DFT results

* Ba2PtHgN (P4/mmm): HSE06 energy of formation -0.54 eV/atom
* strontium pyroniobate (Cmc21), ε_[001] = -2.4%, uniaxial: r²SCAN lattice constant a 3.997 Å, lattice constant b 27.05 Å, lattice constant c 5.598 Å, density 5.191 g/cm³, mean distance to the nearest neighbour 2.014 Å, shortest distance from O to its first shell of neighbours 1.822 Å; vs lab value: Sr2Nb2O7 (Cmc21): a = 3.933, b = 26.726, c = 5.683 Å (on the paper's own axes); unstrained Sr2Nb2O7 (Cmc21): density 5.1 g/cm³ (X-ray density)
* Tm3Mn3B (I41/amd): PBE energy of formation 0.09 eV/atom
* ordered Hg0.5Zn0.5Se0.5Te0.5 (Cc): Stillinger-Weber (force field) (remark: without LO-TO splitting) top optical phonon 307 cm-1